Simulation summary

We ran r²SCAN+U on Na₂LiNi₃O₆ (No. 2) and found that its largest site-resolved magnetic moment is 1.00 μB, its magnetic polarization J is 0.00 T and its min(E_non-FM) − E_FM is -3 meV per magnetic atom.

When LiMn₃O₆ (No. 8) is calculated with r²SCAN, the largest site-resolved magnetic moment is 3.14 μB, the magnetic polarization J is 0.00 T and the min(E_non-FM) − E_FM is -32 meV per magnetic atom.

When Eu₂Hf₂O₅S₂ (No. 139) is calculated with r²SCAN (remark: the magnetic order is undecided), the largest site-resolved magnetic moment is 6.21 μB, the magnetic polarization J is 0.75 T, the abs((N_↑ − N_↓)/(N_↑ + N_↓)) at E_F is 98 % and the min(E_non-FM) − E_FM is 0.0 meV per magnetic atom.

We ran r²SCAN on Tb₂CuGe₄O₁₂ (No. 2) (remark: 4f moments left out; the magnetic order is undecided) and found that its largest site-resolved magnetic moment is 0.71 μB, its magnetic polarization J is 0.00 T and its min(E_non-FM) − E_FM is 0.0 meV per magnetic atom.

When Rb₂MnAs₂ (No. 72) is calculated with r²SCAN (remark: the magnetic order is undecided), the largest site-resolved magnetic moment is 3.42 μB, the magnetic polarization J is 0.21 T, the abs((N_↑ − N_↓)/(N_↑ + N_↓)) at E_F is 100 % and the min(E_non-FM) − E_FM is 3 meV per magnetic atom.

We ran GGA-PBE on GdB₁₂ (No. 225) and found that its largest site-resolved magnetic moment is 6.87 μB, its magnetic polarization J is 0.00 T, its abs((N_↑ − N_↓)/(N_↑ + N_↓)) at E_F is 0.0 % and its min(E_non-FM) − E_FM is -23 meV per magnetic atom.

When V2WO6 (P42/mnm) is measured, the ordered moment is 0.9 μB (for V, neutron powder diffraction). When V₂WO₆ (No. 162) is calculated with r²SCAN+rVV10, the largest site-resolved magnetic moment is 1.38 μB, the magnetic polarization J is 0.52 T, the abs((N_↑ − N_↓)/(N_↑ + N_↓)) at E_F is 100 % and the min(E_non-FM) − E_FM is 5.9 meV per magnetic atom.

Experiment gives Mn2O3 (Pbca) an ordered moment of 4.2 μB (for Mn, 2 K, neutron powder diffraction). When Mn₂O₃ (No. 15) is calculated with r²SCAN+U, the largest site-resolved magnetic moment is 3.35 μB, the magnetic polarization J is 0.00 T and the min(E_non-FM) − E_FM is -30.1 meV per magnetic atom.

We ran r²SCAN+rVV10 on RbV₂NS₂ (No. 123) and found that its largest site-resolved magnetic moment is 1.22 μB, its magnetic polarization J is 0.00 T, its abs((N_↑ − N_↓)/(N_↑ + N_↓)) at E_F is 0.0 % and its min(E_non-FM) − E_FM is -25.4 meV per magnetic atom.

When LuScFe4 (F-43m) is calculated with r²SCAN, the largest site-resolved magnetic moment is 2.49 μB, the magnetic polarization J is 0.91 T, the abs((N_↑ − N_↓)/(N_↑ + N_↓)) at E_F is 58 % and the min(E_non-FM) − E_FM is 115 meV per magnetic atom.

We ran r²SCAN on MnBe (No. 194) and found that its largest site-resolved magnetic moment is 3.32 μB, its magnetic polarization J is 0.52 T, its abs((N_↑ − N_↓)/(N_↑ + N_↓)) at E_F is 19 % and its min(E_non-FM) − E_FM is -51 meV per magnetic atom.

We ran r²SCAN on Mn₂GeP (No. 187) and found that its largest site-resolved magnetic moment is 3.18 μB, its magnetic polarization J is 0.00 T, its abs((N_↑ − N_↓)/(N_↑ + N_↓)) at E_F is 0.0 % and its min(E_non-FM) − E_FM is -39 meV per magnetic atom.

When Sc₃V₂F₁₅ (No. 10) is calculated with r²SCAN+U, the largest site-resolved magnetic moment is 1.54 μB, the magnetic polarization J is 0.00 T and the min(E_non-FM) − E_FM is -8 meV per magnetic atom.

As measured, Mn3Si (Heusler type, Fm-3m) has an ordered moment of 0.2 μB (for Mn, Mn II site, approximate). When Mn₃Si (No. 223) is calculated with GGA-PBE, the largest site-resolved magnetic moment is 1.23 μB, the magnetic polarization J is 0.00 T, the abs((N_↑ − N_↓)/(N_↑ + N_↓)) at E_F is 0.0 % and the min(E_non-FM) − E_FM is -17 meV per magnetic atom.

We ran GGA-PBE on Cr₂GeO₄F₂ (No. 136) and found that its largest site-resolved magnetic moment is 2.23 μB, its magnetic polarization J is 0.00 T and its min(E_non-FM) − E_FM is -31.6 meV per magnetic atom.

We ran r²SCAN on spinel Co₃Se₄ (remark: the magnetic order is undecided) and found that its largest site-resolved magnetic moment is 2.04 μB and its magnetic polarization J is 0.00 T.

As measured, FeCr2S4 (Fd-3m) has an ordered moment of 4.2 μB (powder, for Fe, neutron diffraction). As measured, FeCr2S4 (spinel, Fd-3m) has a saturation moment per atom of 0.214 μB. We ran GGA-PBE on FeCr2S4 (C2/m) and found that its largest site-resolved magnetic moment is 2.08 μB, its magnetic polarization J is 0.00 T, its abs((N_↑ − N_↓)/(N_↑ + N_↓)) at E_F is 0.0 % and its min(E_non-FM) − E_FM is -161 meV per magnetic atom.

As measured, Fe8N (I4/mmm) has an ordered moment of 2.8 μB (α'', powder, for Fe, 298 K, average over Fe sites, approximate, neutron diffraction) and a saturation magnetisation of 2.3 T (α'' tetragonal, bulk). We ran r²SCAN on alpha″-Fe₈N and found that its largest site-resolved magnetic moment is 3.02 μB, its magnetic polarization J is 2.43 T and its abs((N_↑ − N_↓)/(N_↑ + N_↓)) at E_F is 39 %.

We ran GGA-PBE on La₂LuMnO₆ (No. 14) and found that its largest site-resolved magnetic moment is 3.16 μB, its magnetic polarization J is 0.00 T and its min(E_non-FM) − E_FM is -3 meV per magnetic atom.

We ran GGA-PBEsol on U2Ni3Si (P63/mmc) and found that its largest site-resolved magnetic moment is 1.03 μB, its magnetic polarization J is 0.35 T, its abs((N_↑ − N_↓)/(N_↑ + N_↓)) at E_F is 41 % and its min(E_non-FM) − E_FM is 12 meV per magnetic atom.

We ran r²SCAN on LiNi₂O₄ (No. 74) and found that its largest site-resolved magnetic moment is 0.82 μB, its magnetic polarization J is 0.18 T and its min(E_non-FM) − E_FM is 3 meV per magnetic atom.

In experiments on Fe2P (P-62m), the ordered moment is 2.2 μB (for Fe, the largest, at the site with five P neighbours, by neutron diffraction) and the saturation moment per atom is 0.9567 μB (hexagonal Fe2P type, magnetisation). When barringerite (Fe₂P) is calculated with r²SCAN, the largest site-resolved magnetic moment is 2.46 μB, the magnetic polarization J is 1.11 T, the abs((N_↑ − N_↓)/(N_↑ + N_↓)) at E_F is 62 % and the min(E_non-FM) − E_FM is 35 meV per magnetic atom.

When GdTeBr (No. 59) is calculated with r²SCAN+D3, the largest site-resolved magnetic moment is 6.99 μB, the magnetic polarization J is 0.00 T and the min(E_non-FM) − E_FM is -4 meV per magnetic atom.

When CrMoO₄ (No. 65) is calculated with PBE+U, the largest site-resolved magnetic moment is 2.46 μB, the magnetic polarization J is 0.71 T and the min(E_non-FM) − E_FM is 19 meV per magnetic atom.

When MnCrTe₂I (No. 62) is calculated with r²SCAN+rVV10, the largest site-resolved magnetic moment is 4.42 μB, the magnetic polarization J is 0.67 T and the min(E_non-FM) − E_FM is 6.8 meV per magnetic atom.

When TaMnP (No. 189) is calculated with r²SCAN, the largest site-resolved magnetic moment is 2.43 μB, the magnetic polarization J is 0.21 T, the abs((N_↑ − N_↓)/(N_↑ + N_↓)) at E_F is 6 % and the min(E_non-FM) − E_FM is -147 meV per magnetic atom.

When Cs₇GdO₅ (No. 216) is calculated with GGA-PBE, the largest site-resolved magnetic moment is 6.74 μB, the magnetic polarization J is 0.15 T and the min(E_non-FM) − E_FM is 0.0 meV per magnetic atom.

We ran r²SCAN on K2Ni3S2 (R-3m) and found that its largest site-resolved magnetic moment is 0.65 μB, its magnetic polarization J is 0.14 T, its abs((N_↑ − N_↓)/(N_↑ + N_↓)) at E_F is 100 % and its min(E_non-FM) − E_FM is 1 meV per magnetic atom.

When Li3Ti3O7 (R3) is calculated with r²SCAN, the largest site-resolved magnetic moment is 0.27 μB.

When LiCoFeO₃ (No. 12) is calculated with r²SCAN+U, the largest site-resolved magnetic moment is 3.97 μB.

In experiments on MnF2 (rutile, P42/mnm), the ordered moment is 5 μB (for Mn). We ran r²SCAN+U+rVV10 on MnF₂ (No. 205) and found that its largest site-resolved magnetic moment is 4.28 μB, its magnetic polarization J is 0.00 T and its min(E_non-FM) − E_FM is -15 meV per magnetic atom.

When Rb₃Sb₂ (No. 127) is calculated with r²SCAN+rVV10, the largest site-resolved magnetic moment is 0.17 μB, the magnetic polarization J is 0.05 T, the abs((N_↑ − N_↓)/(N_↑ + N_↓)) at E_F is 72 % and the min(E_non-FM) − E_FM is 11 meV per magnetic atom.